DFT results

Ge3Si in R3m, No. 160 / PET-OMat-S (machine-learned potential) / frequency of the lowest Γ-point optical mode (negative values denote imaginary frequencies) 66.51 cm⁻¹
PdAgKBr4 in Pmmm, No. 47 / PET-OMAD-S (machine-learned potential) / frequency of the lowest Γ-point optical mode (negative values denote imaginary frequencies) -30.04 cm⁻¹
InGaPAs in R3m, +1.5% biaxial strain in the (0001) plane / MACE-MPA-0 (machine-learned potential) / frequency of the lowest Γ-point optical mode (negative values denote imaginary frequencies) 59.44 cm⁻¹
GeSi2 in C2/m, No. 12 / PET-MAD-S 1.6 (machine-learned potential) / frequency of the lowest Γ-point optical mode (negative values denote imaginary frequencies) 110.7 cm⁻¹
In5AlP2Sb4 in P3m1 / PET-OMAD-S (machine-learned potential) / frequency of the lowest Γ-point optical mode (negative values denote imaginary frequencies) 23.52 cm⁻¹
AlV6SiC4 in P-6m2, No. 187 / PET-MAD-S 1.6 (machine-learned potential) / frequency of the lowest Γ-point optical mode (negative values denote imaginary frequencies) 85.03 cm⁻¹
LuNbSi2 in Pmc21 / PET-OMAD-S (machine-learned potential) / frequency of the lowest Γ-point optical mode (negative values denote imaginary frequencies) 97.74 cm⁻¹
MgAl2O4 spinel in Fd-3m / MACE-MPA-0 (machine-learned potential) / frequency of the lowest Γ-point optical mode (negative values denote imaginary frequencies) 243.7 cm⁻¹
LiBH8O7 in P-1, No. 2 / MACE-MPA-0+D3(BJ) (machine-learned potential) / frequency of the lowest Γ-point optical mode (negative values denote imaginary frequencies) 89.92 cm⁻¹
CrCl3, sheet, +3% biaxial strain in its plane / PBE / frequency of the lowest Γ-point optical mode (negative values denote imaginary frequencies) 99.91 cm⁻¹
Ge3N4 in P31c, -1.6% biaxial strain in the (0001) plane / r²SCAN / frequency of the lowest Γ-point optical mode (negative values denote imaginary frequencies) 116.0 cm⁻¹ / direction-averaged optical dielectric constant 4.729 / directionally averaged long-wavelength refractive index 2.175 / birefringence (ne − no) 0.024 [experiment: unstrained Ge3N4 (Fd-3m): refractive index = 2.4 (Brillouin scattering combined with laser ultrasonics)]
PbGeSeS3 in P1 / PET-MAD-S 1.6 (machine-learned potential) / frequency of the lowest Γ-point optical mode (negative values denote imaginary frequencies) 55.01 cm⁻¹
Sn2GeSi in P-4m2, No. 115 / LDA / frequency of the lowest Γ-point optical mode (negative values denote imaginary frequencies) 62.04 cm⁻¹
Na2O in Pn-3m, No. 224 / SevenNet-l3i5 (machine-learned potential) / frequency of the lowest Γ-point optical mode (negative values denote imaginary frequencies) -84.11 cm⁻¹
W2TeSe3, atomically thin sheet / PBEsol / frequency of the lowest Γ-point optical mode (negative values denote imaginary frequencies) 88.78 cm⁻¹
WSiC2 in P3m1, No. 156 / PET-OMat-S (machine-learned potential) / frequency of the lowest Γ-point optical mode (negative values denote imaginary frequencies) 43.84 cm⁻¹